Calculated properties

Zr2Ti3Ge4 (P21/c) was studied in r²SCAN, where its volume equals 17.1 Å³ per atom. monoclinic YIn₂AlN₄ (C2/m) was studied in r²SCAN, where its volume equals 12.2 Å³ per atom. Within BEEF-vdW, ScTiRuIn (P4mm) is found to have a volume of 18.4 Å³ per atom. tetragonal Co₄Ga₃Sn (P4/mmm) (+0.75% uniaxial strain along [100]) was studied in PET-OMAD-S (machine-learned potential), where its volume equals 12.3 Å³ per atom. Within SCAN, CsCl-type PtAl is found to have a volume of 13.9 Å³ per atom. Within GGA-PBEsol, tetragonal Fe₅Co₂Pt₂Ni (P4mm) is found to have a volume of 11.9 Å³ per atom. Cs2ZnGeSe4 (P4/nbm) was studied in HSE, where its volume equals 32.1 Å³ per atom. orthorhombic YScGaN₃ (Imm2) was studied in r²SCAN+rVV10, where its volume equals 11.9 Å³ per atom. La6GeTe3S2 (C2/m) (+2.4% uniaxial strain along [010]) was studied in HSE, where its volume equals 30.6 Å³ per atom. Within LDA, KLiTlBi (R3m) is found to have a volume of 30.5 Å³ per atom. monoclinic Pb₅SnS₆ (P2/m) (at 4.5 GPa) was studied in r²SCAN, where its volume equals 24.6 Å³ per atom. Ge3As2Sb (C2/m) (+3% biaxial strain in the (001) plane) was studied in optPBE-vdW, where its volume equals 28.1 Å³ per atom. Within GGA-PBEsol, CoNiCu3 (Imm2) is found to have a volume of 10.9 Å³ per atom. tetragonal B₂PSb (I-42d) was studied in PET-MAD-S 1.6 (machine-learned potential), where its volume equals 14.4 Å³ per atom. Within rev-vdW-DF2, trigonal Zr₃PtS₆Se₂ (P3m1) is found to have a volume of 22.6 Å³ per atom. Within PET-MAD-S 1.6 (machine-learned potential), δ-molybdenum mononitride (P6₃mc) (at 20 GPa) is found to have a volume of 9.4 Å³ per atom. In experiments on MoN (P63mc) at ambient pressure, the volume is 10.01 Å³/atom (diffraction). Within GGA-PBEsol, tetragonal MnCoPd₂Cu₈ (I4mm) is found to have a volume of 12.0 Å³ per atom. Pb4Sn4SeTe7 (R3m) (at 3 GPa) was studied in GGA-PBEsol, where its volume equals 29.9 Å³ per atom. hexagonal TaNiGe (P-62m) was studied in LDA, where its volume equals 13.6 Å³ per atom. Within MACE-MPA-0 (machine-learned potential), pyrite-type plumbic oxide (+0.5% biaxial strain in the (001) plane) is found to have a volume of 13.7 Å³ per atom. As measured, unstrained PbO2 (P42/mnm) has a volume of 13.88 Å³/atom (diffraction). tetragonal In₂GaP₃ (P-4m2) was studied in PET-OMAD-S+D3(BJ) (machine-learned potential), where its volume equals 22.9 Å³ per atom. tetragonal Co₃AgAl₄ (P4/mmm) (at 6 GPa) was studied in GGA-PBEsol, where its volume equals 12.0 Å³ per atom. B2 ruthenium monoaluminide (-1.6% biaxial strain in the (110) plane) was studied in r²SCAN, where its volume equals 13.0 Å³ per atom. Experiment gives unstrained RuAl (Pm-3m) a volume of 13.39 Å³/atom (diffraction). Cd4ZnSTeSe3 (C2) was studied in PET-OMAD-S (machine-learned potential), where its volume equals 27.3 Å³ per atom. LuSF (P4/nmm) was studied in HSE, where its volume equals 15.5 Å³ per atom. In experiments on LuSF (R-3m), the volume is 18.72 Å³/atom (diffraction). α-dimagnesium tricarbide (at 3 GPa) was studied in r²SCAN, where its volume equals 12.1 Å³ per atom. Within GGA-PBEsol, tetragonal Mn₃Co (P-4m2) is found to have a volume of 10.3 Å³ per atom. RuNi5Cu4 (P4/mmm) was studied in GGA-PBEsol, where its volume equals 11.1 Å³ per atom. Within optPBE-vdW, monoclinic ordered Mg₀.₂₅Cd₀.₇₅Se (P2₁/m) is found to have a volume of 23.4 Å³ per atom. Within GGA-PBEsol, tetragonal RhCo₃Ag₃Au (P-4m2) is found to have a volume of 14.0 Å³ per atom. Within LDA, Hf2FeN (P63/mmc) is found to have a volume of 13.4 Å³ per atom. Within GGA-PBEsol, trigonal Y₂Pt₄PbGa (P-3m1) is found to have a volume of 19.5 Å³ per atom.